With DFT-HSE06, we obtain for a two-dimensional crystal of WSnS2Se2 a calculated bandgap of 0.00 eV.
Calculations on CaYAsS (#123) with DFT-PBEsol yield a calculated bandgap of 0.00 eV.
With DFT-PBEsol, we obtain for Sn5Si3 (#1) (biaxially strained by -2.4% in the (001) plane) a calculated bandgap of 0.00 eV.
Calculations on Mg5ZnO6 (#12) ([001]–[010] shear strain: +1.5%) with HSE06@PBE yield a calculated bandgap of 5.48 eV.
Calculations on MgSc2Se4 (#227) (lattice fixed to that of MgY2Se4) with PW91 yield a calculated bandgap of 1.20 eV. In experiments on MgSc2Se4 (Fd-3m), the optical gap is 2.3 eV (a weak edge, below a stronger one near 2.8 eV, at 295 K, from a Tauc plot of absorption, on a powder).
Calculations on K5CsS6 (#38) with HSE06@PBE yield a calculated bandgap of 2.55 eV.
Calculations on cadmoselite (CdSe) with B3PW91 yield a calculated bandgap of 1.79 eV. When CdSe (P63mc) is measured, the band gap is 1.7 eV (bulk).
Calculations on Cd2PF (#166) (pressure: 10 GPa) with DFT-r2SCAN yield a calculated bandgap of 0.32 eV.
With WC, we obtain for Ba2HfTe4 (#139) a calculated bandgap of 0.00 eV.
Calculations on NiAl (#166) (+1.6% biaxial strain parallel to (0001), zero out-of-plane strain) with DFT (LDA) yield a calculated bandgap of 0.00 eV. When unstrained NiAl (CsCl structure, Pm-3m) is measured, the band gap is 0 eV (metallic, no gap).
With PBEsol0, we obtain for Cs2Pt (#194) a calculated bandgap of 3.28 eV.
Calculations on Al3As2Sb (#44) (uniaxial strain ε = -1% along [010]) with HSE06@PBE yield a calculated bandgap of 1.68 eV.
Calculations on HfZr2TiO8 (#21) (uniaxial strain ε = -1.6% along [001]) with DFT-PBE yield a calculated bandgap of 3.07 eV.
Calculations on GaAlSb2 (R3m) (-4.5% uniaxial strain along [11-20], other dimensions held) with PBE0@PBE yield a calculated bandgap of 1.48 eV.
Calculations on willemite-II Si3N4 (biaxially strained by -1% in the (111) plane) with HSE06@PBE yield a calculated bandgap of 5.52 eV. In the lab, unstrained Si3N4 (amorphous) shows a band gap of 5.0 eV (approximate value).
Calculations on ZnCr2O2Se2 (#8) (moments aligned ferromagnetically) with PBE0 yield a calculated bandgap of 2.14 eV.
With HSE06@PBE, we obtain for SrBeS4 (P21/c) a calculated bandgap of 2.06 eV.
With HSE06@PBE, we obtain for ZrSi5N8 (#82) (biaxially strained by +1.5% in the (001) plane) (remark: doubtful: the step to a band edge, which was taken from another method's bands, may not hold here) a calculated bandgap of 4.66 eV.
With HSE06@PBE, we obtain for GeSiO4 (#216) a calculated bandgap of 6.00 eV.
Calculations on a sheet of InGaSe2 with HSE06@PBE yield a calculated bandgap of 2.44 eV.
Calculations on CrN (#186) with AM05 yield a calculated bandgap of 0.00 eV.
With HSE06@PBE, we obtain for ZnSiN2 (#160) (pressure: 3 GPa) a calculated bandgap of 2.27 eV.
Calculations on KLaTe2 (#166) (uniaxial strain ε = +2% along [1-100]) with revPBE yield a calculated bandgap of 1.74 eV.
Calculations on Ba3SrTaNbO9 (#156) with HSE06@PBE yield a calculated bandgap of 5.04 eV.
With DFT (LDA), we obtain for Bi3Fe2AlO9 (#65) a calculated bandgap of 0.00 eV.
With DFT-PBEsol, we obtain for a two-dimensional crystal of TlGaSSe a calculated bandgap of 1.39 eV.
Calculations on a two-dimensional crystal of Mo4SSeTe6 (in-plane strain: +1.5%, biaxial) with DFT-r2SCAN yield a calculated bandgap of 0.00 eV.
Calculations on Al2InGaO6 (#164) with HSE06@PBE yield a calculated bandgap of 4.08 eV.
Calculations on Zr2P3I3 (#6) with DFT (LDA) yield a calculated bandgap of 0.00 eV.
With HSE03, we obtain for Pb3SnTi2O9 (#99) (-1.5% biaxial strain parallel to (001), zero out-of-plane strain) a calculated bandgap of 2.58 eV.
Calculations on CaB6 (#221) (biaxially strained by +0.8% in the (110) plane) with r²SCAN+rVV10 yield a calculated bandgap of 0.00 eV. Experimentally, unstrained CaB6 (cubic hexaboride, Pm-3m) has a band gap of 1.15 eV (single crystal, ARPES combined with RIXS and x-ray absorption).
With DFT-PBEsol, we obtain for Ru7Rh3 (P-6m2) (+1.5% shear strain between [1-100] and [0001]) a calculated bandgap of 0.00 eV.